Computed values

B2SeS(001) slab (P2/m)
functional: r2SCAN+rVV10
semilocal ionisation energy: 5.13 eV
semilocal electron affinity: 3.15 eV

NbTlOCl4(100) slab (C2)
functional: r2SCAN+rVV10
semilocal ionisation energy: 7.55 eV
semilocal electron affinity: 5.56 eV

TiO2 (Pmmn), (001) surface
functional: r2SCAN+rVV10
semilocal ionisation energy: 8.72 eV
semilocal electron affinity: 5.18 eV
lab value: TiO2 (P42/mnm): ionisation energy 7.57 eV (single crystal, (001) face, UPS work function plus XPS valence-band edge); TiO2 (rutile, P42/mnm): electron affinity 4 eV (single crystal, derived from Au barrier height, assuming effective mass 9 m0, Au Schottky barrier)

AgGaSnS4 (I-4), (100) surface
functional: r2SCAN+rVV10
semilocal ionisation energy: 6.64 eV
semilocal electron affinity: 4.72 eV

MgSnI4 (C2/m), (100) surface
functional: r2SCAN+rVV10
semilocal ionisation energy: 5.63 eV
semilocal electron affinity: 3.32 eV

Al2CuAgTe4(001) slab (I-42m)
functional: r2SCAN+rVV10
semilocal ionisation energy: 5.35 eV
semilocal electron affinity: 4.17 eV

CaNaSb3O9(0001) slab (R-3)
functional: r2SCAN
semilocal ionisation energy: 5.55 eV
semilocal electron affinity: 1.90 eV

Ga4Zn3Tl2S12(001) slab (I-4)
functional: r2SCAN+rVV10
semilocal ionisation energy: 5.46 eV
semilocal electron affinity: 3.76 eV

InAlF6 (R-3), (01-12) surface, against: InP
functional: r2SCAN
semilocal ionisation energy: 11.36 eV
semilocal electron affinity: 5.08 eV

Rb4In2O3 (C2/m), (001) surface
functional: r2SCAN+rVV10
semilocal ionisation energy: 2.47 eV
semilocal electron affinity: 1.64 eV

GeO (germanium monoxide) (P21/c), (100) slab
functional: r2SCAN+rVV10
semilocal ionisation energy: 5.34 eV
semilocal electron affinity: 3.31 eV

GaInS3(100) slab (Cmc21)
functional: r2SCAN+rVV10
semilocal ionisation energy: 6.65 eV
semilocal electron affinity: 4.39 eV